Formula  Symmetry  Case  experiment  Theory  Remark  Theoretical energy gap [eV]
ordered SnS₀.₅Se₀.₅Te  No. 5  -  -  r²SCAN  -  0.72
Ti₂SiN  No. 160  -  -  HISS  -  0.00
Cu₂HgSnTe₂Se₂  No. 42  -  -  HSE06  doubtful  0.24
ordered Sr₀.₅Ca₀.₅PbTe₀.₅Se₀.₅S  No. 6  -  -  r²SCAN  -  1.94
In4GaPAs4  Imm2  -2.4% uniaxial strain along [010]  -  HSE06  -  0.57
ordered Hf₀.₂₅Zr₀.₇₅S₀.₂₅Se₁.₇₅  No. 156  -  -  HSE06+D3(BJ)  -  0.67
CaCuRuSi₂  No. 119  -  -  HSE06  -  0.00
ordered Y₂As₀.₅Sb₀.₅Bi  No. 65  -  -  r²SCAN  -  0.00
Mg₂YAg₃  No. 123  with the lattice vectors of Mg₂YPd₃  -  r²SCAN+SOC  -  0.00
Sr₂CAs₂ClBr  No. 8  under uniaxial strain of -0.5% in the [010] direction  -  LDA  -  1.28
ordered HgIn₀.₅Al₀.₅I₂  No. 1  -  -  HISS  -  1.83
Ba₂InSbO₆  No. 225  -  -  HSE06  -  2.71
NaInSe₂  No. 164  ε_biax = -3% in the (0001) plane, all other strains zero  -  HISS  -  2.34
MgCd2BeSe4  Pm  -  -  HSE06  -  2.31
Lu₂O₂Te  No. 164  (101̄0) in-plane biaxial strain of -1%  -  DD-RSH-CAM+SOC  -  1.08
scheelite ScVO₄  -  -  ScVO4 (I41/amd): optical gap 3.49 eV (77 K, lowest band of the luminescence excitation spectrum)  HSE06  -  3.98
MgNa2SnTe4  I-4  -  -  HISS+SOC  doubtful: it relaxed to a cell whose proportions differ from the given one's by over 8%  2.32
CuIn₂PSe₂  No. 119  under an applied pressure of 2 GPa  -  evGW0@r²SCAN  -  0.28
IrNi  No. 123  -  -  optB86b-vdW  -  0.00
ordered Mg₀.₂₅Cd₀.₅Hg₀.₂₅S₀.₂₅Se₀.₇₅  No. 6  -  -  BEEF-vdW  -  0.52
Sr₂Ta₂O₇  No. 63  under an applied pressure of 20 GPa  Sr2Ta2O7 (Cmcm) at ambient pressure: band gap 4.6 eV (powder)  HSE06  -  4.06
Sn4GeTe5  I4  +3.38% shear strain between [100] and [001]  -  r²SCAN  -  0.35
Y₃ScS₄  No. 221  -  -  r²SCAN  -  0.00
BaP2B2O7  R-3m  -  -  DD-PBE0  -  6.65
InAl2As3  I-4m2  -  -  DD-r²SCANH  -  1.99
IrAgZn₄Si₂  No. 187  -  -  r²SCAN  -  0.00
NiIr₂  No. 164  with the lattice vectors of RuIr₂  -  r²SCAN  -  0.00
ordered CdS₀.₈Te₀.₂  No. 160  -  CdS0.8Te0.2 (alloy, wurtzite, P63mc): optical gap 2.0 eV (film, direct allowed transition, optical transmission)  SCAN+rVV10  doubtful: the gap is so narrow that the bands may be crossed or inverted  0.10
InAl₂SbAs₂  No. 8  -  -  r²SCAN  -  1.25
ordered Nb₀.₅Ta₀.₅SiC₂  No. 156  under uniaxial strain of -1.6% in the [112̄0] direction  -  HSE06  -  0.00
In6AlAs6P  R3m  -  -  BLYP+D3(BJ)  -  0.00
VSi₂  No. 180  with the lattice vectors of HfSi₂  -  HSE06  -  0.00